DFT results

MgVI4 (C2/m), spins up-up-down / r2SCAN+D3(BJ) / maximum local spin moment: 2.548 μ_B / total energy difference ΔE relative to the FM-initialised state: 2.453 meV per V atom
FeGaI6 (Cm) / PBEsol0 / maximum local spin moment: 3.826 μ_B
IrPO2F6 (Cmmm) / LDA / maximum local spin moment: 1.138 μ_B
Sr2IrO4 (P4/mmm) / PBEsol / maximum local spin moment: 1.508 μ_B [measured: Sr2IrO4 (I41/acd): ordered moment = 0.208 μB (for Ir, at 4 K, by neutron diffraction, on a single crystal)]
MnGe4S5 (I4), spins alternating (101) planes / SCAN+rVV10 / maximum local spin moment: 4.301 μ_B
C14H24N2NiO15P4 (C2/c), +2% biaxial strain in the (001) plane / r²SCAN / maximum local spin moment: 1.687 μ_B
magnesiochromite (magnesium chromite) / DSH (remark: not the ground state) / maximum local spin moment: 2.960 μ_B [measured: ordered moment = 2.2 μB (spinel, for Cr)]
LaMnSbO6 (P312), at 9 GPa / HISS / maximum local spin moment: 2.752 μ_B
YFe3B4O12 (R32), at 16 GPa / HSE06 / maximum local spin moment: 4.272 μ_B
ScVCr2O6 (R3) / LAK (remark: not the ground state) / maximum local spin moment: 2.928 μ_B
Mn2SbN (P-6m2) / HSEsol (remark: not the ground state) / maximum local spin moment: 4.191 μ_B
Cs3CrO8 (I-42m) / revTPSS / maximum local spin moment: 1.159 μ_B